Simulation summary

* rock-salt AgCl: DFT-PBE V/N 22 Å³ per atom [lab value: volume 21.33 Å³/atom (diffraction)]
* ordered Mg0.75Zn0.25O (space group Pm-3m), Al dopant on a Zn site, 1-in-4 replacement: PW91 calculated largest energy gap near the Fermi level 2.111 eV, calculated energy gap between occupied and unoccupied states 0.000 eV
* WTe2 (space group Pmn21), sheet, 1 layer: PBE+D3(BJ) cleavage energy 0.6 J m⁻²
* HfSnTe4 (space group I-4), neutral Sn vacancy, under -1.2% of biaxial strain in the (001) plane, 30-atom cell, from the pure elements: BLYP formation energy 1.3 eV
* YSc3Cu4 (space group Im-3m): DFT-r2SCAN polycrystalline longitudinal sound velocity 5.163 km s⁻¹, vt (polycrystal) 2.817 km s⁻¹, ΘD (elastic) 357.6 K
* ordered K0.5Li0.5TaO3 (space group R3): DFT-PBE calculated bandgap energy 3.0 eV
* Na2SnO3 (space group C2/c): MACE-MPA-0 (machine-learned potential) V/N 13 Å³ per atom
* ScGaAl2O6 (space group R3): r²SCAN+rVV10 electron effective mass 0.51 m₀